Calculated properties

ZrTi2MoN4 (R3m), +3.6% biaxial strain in the (10-10) plane by DFT-LDA -> average DOS within approximately ±0.2 eV of the Fermi level 0.469 states/eV per atom
intermetallic RhCoIr2 (C2/m) by r2SCAN meta-GGA (remark: not the ground state) -> average DOS within approximately ±0.2 eV of the Fermi level 0.932 states/eV per atom, average vF 4.294 10⁵ m/s, electron spin polarization in an energy window around EF -15.08 %, max. atomic spin moment ms 2.014 Bohr magnetons
molybdenum rhenium selenide (MoReSe4), free-standing 2D crystal, fixed MoReS4 cell by revPBE -> average DOS within approximately ±0.2 eV of the Fermi level 0.372 states/eV per atom
Hf3Zr2CN4 (R3m), +2% biaxial strain in the (10-10) plane by DFT (PBE) -> average DOS within approximately ±0.2 eV of the Fermi level 0.300 states/eV per atom
VW3 (Cmmm), +0.8% biaxial strain in the (010) plane by AM05 -> average DOS within approximately ±0.2 eV of the Fermi level 0.486 states/eV per atom, average vF 5.977 10⁵ m/s, energy difference ΔE with respect to the unstrained lattice 2.723 meV/atom, mean biaxial stress (tension positive) 3.561 GPa
silver iodide (Ag2I3) (R-3c) by GFN1-xTB (tight binding) -> average DOS within approximately ±0.2 eV of the Fermi level 1.020 states/eV per atom
RuSi2 (I4/mmm), on the lattice of RuAl2 by r2SCAN meta-GGA -> average DOS within approximately ±0.2 eV of the Fermi level 0.695 states/eV per atom, average vF 4.859 10⁵ m/s
calcium hafnium hydride (CaHfH6) (C2/m) by DFT-LDA (remark: doubtful) -> average DOS within approximately ±0.2 eV of the Fermi level 0.035 states/eV per atom
rock-salt cadmium telluride, -0.75% uniaxial strain parallel to [110] by r2SCAN meta-GGA -> average DOS within approximately ±0.2 eV of the Fermi level 0.339 states/eV per atom, average vF 5.101 10⁵ m/s, energy difference ΔE with respect to the unstrained lattice 0.297 meV/atom, axial stress under uniaxial loading (tensile positive) -0.404 GPa
SnGe (R-3m), +3% biaxial strain in the (0001) plane, other dimensions held by DFT (PBEsol) (remark: doubtful: the k-mesh, or the interpolation on it, may be too coarse) -> average DOS within approximately ±0.2 eV of the Fermi level 0.072 states/eV per atom
Cu2PdSn (F-43m) by r2SCAN meta-GGA -> average DOS within approximately ±0.2 eV of the Fermi level 0.298 states/eV per atom, average vF 11.14 10⁵ m/s
lithium iron niobium oxide (LiFeNb2O6) (Pmm2), under 8 GPa pressure by LAK -> average DOS within approximately ±0.2 eV of the Fermi level 0.200 states/eV per atom, electron spin polarization in an energy window around EF -83.46 %, max. atomic spin moment ms 3.443 Bohr magnetons
NbTeF2 (P4/mmm), +3.6% biaxial strain in the (001) plane, other dimensions held by r2SCAN meta-GGA -> average DOS within approximately ±0.2 eV of the Fermi level 0.691 states/eV per atom, average vF 3.964 10⁵ m/s, energy difference ΔE with respect to the unstrained lattice 36.38 meV/atom, mean biaxial stress (tension positive) 6.832 GPa
barium titanium germanide (BaTiGe) (P4/nmm) by DFT (PBE) -> average DOS within approximately ±0.2 eV of the Fermi level 1.406 states/eV per atom
beta-manganese dioxide by DFT-LDA -> average DOS within approximately ±0.2 eV of the Fermi level 0.250 states/eV per atom, max. atomic spin moment ms 2.577 Bohr magnetons [experimental value: ordered moment 2.34 μB (rutile, for Mn, neutron scattering)]
ZrTaSnSe6 (P3m1), +0.5% uniaxial strain along [11-20] by DFT-LDA -> average DOS within approximately ±0.2 eV of the Fermi level 0.315 states/eV per atom